Calculated properties

[r²SCAN] S1 Sc6 Se5 in No. 12: lattice constant a = 6.659 Å, b-axis length = 11.54 Å, unit cell dimension c = 6.645 Å, crystallographic density Dx = 4.802 g/cm3, average nearest-neighbor distance ⟨dNN⟩ = 2.575 Å, lattice parameter β (conventional cell) = 109.3 degrees
[HISS] YAuO2 in R-3m, (10-10) surface, 10.2 Å film: E_vac − EF = 4.97 eV
[MS-B86bl] calcium aluminum telluride CaAl2Te4, slab model of the (100) surface, thickness t ≈ 12 Å (ordered-cell indices): E_vac − E_VBM = 5.68 eV
[HSE06] K2Li2SSe in P4mm, As substituting for S, 1 in 4: substitution energy = 3.02 eV
[HSE06] titanium molybdenum aluminum carbide TiMoAlC in No. 186: D(E) averaged from about 0.4 eV below to about 0.4 eV above EF = 0.328 states/eV per atom
[MVS] titanium boride TiB in No. 62, (110) facet, 8.1 Å slab: D(E) averaged from about 0.2 eV below to about 0.2 eV above EF = 0.512 states/eV per atom
[r²SCAN] L12 VRh3(311) slab, 4.5 Å slab: average nearest-neighbor distance ⟨dNN⟩ = 2.272 Å, film thickness t from the outermost nuclear positions = 2.840 Å, minimum nearest-neighbour distance = 2.158 Å
[r²SCAN] lanthanum nickel copper oxide La2NiCuO6, slab model of the (11-20) surface, ~11 Å thick, outermost O replaced by S: E_vac − EF = 6.81 eV
[PBEsol] francium sodium phosphide FrNa2P in No. 59, (100) facet, 7.4 Å slab: surface energy per unit area = 0.40 J m-2
[PBEsol] BaScIrO6 in P312, neutral O vacancy, 27-atom cell, from the pure elements (remark: doubtful): formation energy = 1.23 eV
[PBEsol] Mg4Rh3Cu intermetallic in No. 139, (100) facet, 4.4 Å slab: calculated electronic band gap = 0.00 eV
[HSE06] As3 In8 P5 in No. 156, neutral vacancy on the indium sublattice (V(In)) (site 6 of 8), cell size N_atoms = 48 (remark: doubtful: the moment doesn't fit the electron count, so bands are partly filled on this k-mesh): calculated largest gap near EF = 0.207 eV, calculated ε(lowest unoccupied) − ε(highest occupied) = 0.000 eV, total magnetic moment per cell = 2 Bohr magnetons, largest atomic spin magnetic moment = 0.378 Bohr magnetons
[r2SCAN+D3(BJ)] Np1 O5 Se1 in No. 11, two-dimensional (2D) nanosheet, layer number N = 1: largest atomic spin magnetic moment = 0.767 Bohr magnetons
[SOGGA11] LaAu4AgGa2 intermetallic in No. 166 (remark: doubtful): D(E) averaged from about 0.4 eV below to about 0.4 eV above EF = 0.369 states/eV per atom
[LDA] IrCo6Ni5 intermetallic in No. 65, palladium at the cobalt position (Pd(Co)) (next to 4 Co, 2 Ir and 6 Ni), substituted fraction x = 1/18: D(E) averaged from about 0.4 eV below to about 0.4 eV above EF = 1.335 states/eV per atom, spin polarisation of the electronic states near the Fermi level = -47.57 %, total magnetic moment per cell = 39.37 Bohr magnetons, largest atomic spin magnetic moment = 1.633 Bohr magnetons
[PBEsol] ZrAuCu intermetallic in No. 187: bulk modulus B0 = 152 GPa
[r²SCAN] hexagonal beta-CuCNS, bismuth at the sulfur position (Bi(S)), substituted fraction x = 1/8: substitution energy = 2.35 eV
[HSE06] SrCuSb in P63/mmc, Lu substituting for Sr, 12.5% Lu: D(E) averaged from about 0.4 eV below to about 0.4 eV above EF = 0.309 states/eV per atom
[r²SCAN] MgY2SiO6 in R-3, neutral Si vacancy, 40-atom cell: calculated largest gap near EF = 4.839 eV, calculated ε(lowest unoccupied) − ε(highest occupied) = 0.000 eV
[v2-sregTM] Mg8PdAu2 intermetallic in No. 71, (001) facet, 6.2 Å slab: E_vac − EF = 3.87 eV
[HSE06] strontium tin oxide Sr2SnO4 in No. 64, titanium at the tin position (Ti(Sn)), substituted fraction x = 1/4: calculated largest gap near EF = 5.110 eV, calculated ε(lowest unoccupied) − ε(highest occupied) = 5.110 eV; vs measured: undoped Sr2SnO4 (Cmce): optical gap 4.6 eV (roughly, at an unstated temperature, by optical absorption)
[MS1] Co2 Ge1 Ir2 O12 Pb1 in No. 157 (remark: doubtful: it includes the strain energy of another functional's geometry): E_f = -0.97 eV atom⁻¹
[PBEsol] Cr2MoVN4 in P-6m2: lowest Γ-point phonon frequency excluding acoustic modes (imaginary reported as negative) = 169.1 cm-1
[r²SCAN] AuGa2Se4 in P-42m, Si substituting for Ga, 1 in 8: lattice constant a = 5.336 Å, unit cell dimension c = 6.145 Å, average distance from the dopant site to its 4 nearest neighbors = 2.302 Å, relative change in volume per atom = -0.200 %
[HISS] EuCdSn intermetallic in No. 186, (10-10) facet, 8.5 Å slab: calculated electronic band gap = 0.00 eV
[r²SCAN] Ba4Mg5Y intermetallic in No. 123, (110) facet, 11.6 Å slab: average nearest-neighbor distance ⟨dNN⟩ = 3.471 Å, film thickness t from the outermost nuclear positions = 9.703 Å, minimum nearest-neighbour distance = 3.116 Å
[r2SCAN+rVV10] CoPd3Ni4 in C2/m, Zn substituting for Co, 1 in 4: D(E) averaged from about 0.4 eV below to about 0.4 eV above EF = 0.987 states/eV per atom, spin polarisation of the electronic states near the Fermi level = -69.81 %, total magnetic moment per cell = 22.26 Bohr magnetons, largest atomic spin magnetic moment = 2.201 Bohr magnetons
[r²SCAN] lithium magnesium hydride LiMgH3 in No. 148, (11-20) facet, 5.0 Å slab: E_vac − E_VBM = 5.17 eV
[DD-PBE0] In7Te10 in R32, Pb substituting for Te (site 4 of 5), 1 in 20: calculated largest gap near EF = 1.379 eV, calculated ε(lowest unoccupied) − ε(highest occupied) = 1.379 eV
[MGGAC] Ge1 Na2 O5 Ti1 in No. 129, neutral vacancy on the germanium sublattice (V(Ge)), cell size N_atoms = 36: total magnetic moment per cell = 4.001 Bohr magnetons, largest atomic spin magnetic moment = 0.822 Bohr magnetons
[PBEsol] Pt2CuZn in I4/mmm: Debye temperature derived from elastic moduli = 291.9 K
[WC] Sr3PdSn3Bi2 intermetallic in No. 189, (10-10) facet, 21.2 Å slab: E_vac − EF = 2.49 eV